crystal & symmetry & case & experiment & method & remark & volume [Å³ per atom] \\
\hline
ZrTaC$_2$ & R$\bar{3}$m, No. 166 & superlattice with a 1 + 1 repeat & - & rMS-RPBEl & - & 12.0 \\
wurtzite GaP & P6$_3$mc, No. 186 & - & GaP (F-43m): volume 20.24 Å³/atom (diffraction) & DFT-r2SCAN & - & 20.3 \\
GdLuO$_3$ & P$\bar{3}$m1, No. 164 & superlattice with a 2 + 2 repeat & - & DFT-r2SCAN & - & 13.5 \\
CaIrPtSiGe & Pmm2, No. 25 & superlattice with a 1 + 1 repeat & - & DFT-PBEsol & - & 17.4 \\
Ti$_4$NiPt & P4/mmm, No. 123 & superlattice with a 1 + 1 repeat & - & PET-OMat-S (machine-learned potential) & - & 15.4 \\
HfTaTeSSe$_2$ & Pm, No. 6 & superlattice with a 2 + 2 repeat & - & rVV10 & - & 24.6 \\
GeO$_2$ & I4$_1$/amd, No. 141 & - & GeO2 (P42/mnm): volume 9.21 Å³/atom (diffraction) & rigid-ion Morse (force field) & - & 10.2 \\
HgGeSe & Pmmn & - & - & optPBE-vdW & doubtful: it relaxed to a cell whose proportions differ from the given one's by over 8% & 29.4 \\